First-principles data

According to TM, CsCO3 (space group R-3c) has a volume of 23.0 A^3/atom. At the DFT-r2SCAN level, Zr3TiSi4 (space group Cm) shows a volume of 17.0 A^3/atom. At the DFT-r2SCAN level, BaSbO3 (space group R-3) shows a volume of 15.3 A^3/atom. According to r²SCAN+rVV10, GaS (space group R-3m) (-0.5% uniaxial strain along [0001]) has a volume of 21.6 A^3/atom. Measurements on unstrained GaS (P63/mmc) find a volume of 21.57 Å³/atom (diffraction).